{"compound": "Ta2NbRu3", "space_group": "P4/mmm", "method": "GGA-PBEsol", "density of states within about 0.2 eV of the Fermi level [states/eV per atom]": 0.785, "Drude plasma energy (mean over directions) [eV]": 4.654, "Drude plasma energy (in the basal plane) [eV]": 4.879, "Drude plasma energy (along c) [eV]": 4.167, "resistivity times mean free path, ρλ (mean over directions) [10⁻¹⁶ Ω m²]": 10.70, "resistivity times mean free path, ρλ (in the basal plane) [10⁻¹⁶ Ω m²]": 10.44}
{"compound": "Ga6NP5", "space_group": "C222", "method": "GGA-PBEsol", "volume [Å³/atom]": 18.7}
{"compound": "Li2SrHfGe2", "space_group": "P-62m", "method": "PET-MAD-S 1.6+D3(BJ) (machine-learned potential)", "formation energy [eV/atom]": -0.57}
{"compound": "Na9Ga4", "space_group": "Cmcm", "method": "GGA-PBEsol", "density of states within about 0.4 eV of the Fermi level [states/eV per atom]": 0.421}
{"compound": "Fe3PtNi", "space_group": "P4mm", "system": "+1.6% uniaxial strain along [001]", "method": "GGA-PBEsol", "volume [Å³/atom]": 12.1}
{"compound": "AgAsO2", "space_group": "C2", "system": "+1.5% uniaxial strain along [001]", "method": "GGA-PBEsol", "remark": "without LO-TO splitting", "highest zone-center phonon [cm-1]": 734}
{"compound": "SnSi5Ge6", "space_group": "C2", "system": "+1% biaxial strain in the (010) plane", "method": "GGA-PBEsol", "longest distance from Si to its first shell of neighbours [Å]": 2.448, "strain normal to the (010) plane [%]": -0.788}
{"compound": "BaAlGe", "space_group": "P-6m2", "system": "+0.75% biaxial strain in the (0001) plane", "method": "PET-OMAD-S (machine-learned potential)", "lowest optical phonon at the zone centre (negative if imaginary) [cm⁻¹]": 42.32}
{"compound": "HfN", "space_group": "P63/mmc", "system": "-1.2% uniaxial strain along [0001]", "observed": "unstrained HfN (Fm-3m): volume = 11.53 Å³/atom (diffraction)", "method": "PET-OMAD-S (machine-learned potential)", "volume [Å³/atom]": 11.3}
{"compound": "FePdB2", "space_group": "I-4m2", "method": "r²SCAN", "density of states within about 0.2 eV of the Fermi level [states/eV per atom]": 0.412, "spin polarisation near the Fermi level [%]": 5.39, "largest spin moment on one atom [μB]": 1.515}
{"compound": "ordered Cd0.75Zn0.25Se", "space_group": "P3m1", "system": "-2.25% biaxial strain in the (0001) plane, other dimensions held", "method": "HSE06@PBE", "computed smallest direct gap [eV]": 1.554}
{"compound": "ZrSiO4", "space_group": "P4/nbm", "system": "+3% shear strain between [100] and [001]", "method": "GGA-PBE", "computed smallest direct gap [eV]": 3.432}
{"compound": "GeBiSbS4", "system": "sheet", "method": "GGA-PBEsol", "remark": "doubtful", "work function [eV]": 5.94}
{"compound": "2H-CuGaO2", "system": "+3% biaxial strain in the (0001) plane", "observed": "unstrained CuGaO2 (R-3m): volume = 11.32 Å³/atom (diffraction)", "method": "r2SCAN+D3(BJ)", "volume [Å³/atom]": 11.3}
{"compound": "HfTiO4", "space_group": "Pmn21", "system": "at 20 GPa", "method": "r²SCAN", "computed smallest direct gap [eV]": 2.974}
{"compound": "BiP3Se2Te4", "space_group": "Imm2", "method": "GGA-PBEsol", "volume [Å³/atom]": 24.4}